Calculated properties

compound  symmetry  case  functional  remark  result  experiment
CuIn3As2Se2  P-4m2  -  DFT (PBEsol)  -  bulk modulus K 59 GPa  -
KBeSb  P63/mmc  -  TASK  -  computed VBM–CBM gap 1.75 eV  -
intermetallic Pd3PtPb4  Pm  -  HSE12s+SOC  -  V/N 21.0 Å^3/atom  -
Be2Cd3STe4  Imm2  under 8 GPa pressure  HSEsol  -  computed min. direct gap 1.979 eV  -
intermetallic AuAg2  C2/m  -  r2SCAN+D3(BJ)+SOC  -  density of states within about 0.4 eV of the Fermi energy 0.240 states/eV per atom  -
niobium chromium carbide (Nb3CrC4)  Pm-3m  +1% biaxial strain parallel to (001)  hybrid DFT (HSE06)  -  density of states within about 0.2 eV of the Fermi energy 0.256 states/eV per atom; spin polarization ratio near the Fermi energy -17.74 %; maximum local spin moment 2.534 μB; elastic strain energy 4.499 meV per atom; average in-plane stress (tensile positive) 6.614 GPa  -
ordered PbSnSe0.5Te1.5  R-3m  -  DFT-LDA  doubtful: it includes the strain energy of another functional's geometry  heat of formation -0.33 eV/atom  -
Y2CoPtB  P4/mmm  -  hybrid DFT (HSE06)  -  computed VBM–CBM gap 0.00 eV  -
magnesium silver lead selenide (MgAg2PbSe4)  I-42m  -  DFT (r2SCAN)  -  density of states within about 0.2 eV of the Fermi energy 0.108 states/eV per atom  -
WMoIrNi  Pmmm  -  SevenNet-l3i5 (machine-learned potential)  -  bulk modulus K 310 GPa  -
InHCl  I4/mmm  -  hybrid DFT (HSE06)  -  computed min. direct gap 3.591 eV  -
VCuNi  P-6m2  -  DFT (PBEsol)  without LO-TO splitting  highest optical phonon frequency at Γ 283 cm⁻¹  -
Mg5SeTe4  I-4m2  -  DFT (PBEsol)  -  ε(0) 7.9  -
intermetallic Hf5Mo  Cmmm  -  rMGGAC  -  computed VBM–CBM gap 0.00 eV  -
ordered Mg0.75Cd0.25O  C2/m  -  DFT (PBEsol)  -  hole eff. mass (directional harmonic avg.) 1.194 m0; G_Hill 90.42 GPa; Young's modulus (Voigt–Reuss–Hill average) 226.1 GPa; Poisson's ratio (Voigt–Reuss–Hill average) 0.250; longitudinal sound speed in the polycrystalline material 7.360 km/s  -
zinc tungsten nitride (Zn3WN4)  I-42m  -  DFT (PBEsol)  -  ε(0) 13.2  -
antiperovskite Sr3PbO  -  -2% biaxial strain parallel to (110)  DFT (PBEsol)  -  V/N 26.0 Å^3/atom  unstrained Sr3PbO (Pm-3m): volume = 27.32 Å³/atom (diffraction)
intermetallic CaYPt2  P4/mmm  -0.75% strain applied along the [001] axis  MS0  -  V/N 21.1 Å^3/atom  -
zirconium silicide (Zr3Si)  Pm-3n  -  DFT-LDA  -  density of states within about 0.4 eV of the Fermi energy 1.179 states/eV per atom  -
Cd4Zn3S6Se  R3m  +0.5% biaxial strain parallel to (0001)  DFT (PBEsol)  -  elastic strain energy 0.378 meV per atom; average in-plane stress (tensile positive) 0.532 GPa  -
molybdenum iron silicide (MoFe3Si2)  P4/mmm  -  hybrid DFT (HSE06)  -  lowest zone-centre optic mode frequency (negative when imaginary) 142.5 cm⁻¹  -
Ag2ZnSiTe4  I-4  keeping the Ag2ZnTiTe4 lattice  PET-OMat-S (machine-learned potential)  -  lowest zone-centre optic mode frequency (negative when imaginary) 30.98 cm⁻¹  -
chromium silver telluride (CrAgTe4)  P2/m  -  PBEsol+SOC  not the ground state  magnetization M 0.46 μ_B/atom  -
intermetallic Fe2NiPd  C2/m  -  DFT-LDA  -  density of states within about 0.4 eV of the Fermi energy 0.890 states/eV per atom; spin polarization ratio near the Fermi energy -35.60 %; maximum local spin moment 2.611 μB  -